Simulation summary

Crystal; Symmetry; System; Method; Remark; Result; observed
trigonal ordered InP0.5Sb0.5(11-20); P3m1; t_film = 4.4 Å; DFT-PBE; -; ionization potential 5.2 eV; -
tetragonal intermetallic ZrCuInBi; P4/nmm; -; DFT-PBE; -; density of states within about 0.2 eV of the Fermi level 0.435 states/eV per atom; -
hexagonal GaSe (gallium selenide); P-6m2; -; GLLB-SC; -; calculated band gap 1.5 eV; band gap 2.1 eV (layered bulk, photoluminescence)
rhombohedral ordered CdS0.4Se0.2Te0.4(11-20); R3m; t_film = 6.5 Å; DFT-PBEsol; -; electron affinity 4.0 eV; -
orthorhombic MgZn2O3 (magnesium zinc oxide); Imm2; -; DFT-PBE; -; volume 12 Å³/atom; -
tetragonal intermetallic NaZn2Ga2(100); I4/mmm; t_film = 7.9 Å; DFT-PBEsol; -; density of states within about 0.2 eV of the Fermi level 0.478 states/eV per atom; -
hexagonal tungsten carbide; P-6m2; neutral C vacancy (V_C), 36-atom supercell; DFT-PBEsol; doubtful; density of states within about 0.4 eV of the Fermi level 0.209 states/eV per atom; -
orthorhombic ordered Sc0.6In0.4N; Immm; neutral Sc on the In site (Sc_In), 30-atom supercell, elemental reference states; SevenNet-l3i5 (machine-learned potential); -; formation energy -4.5 eV; -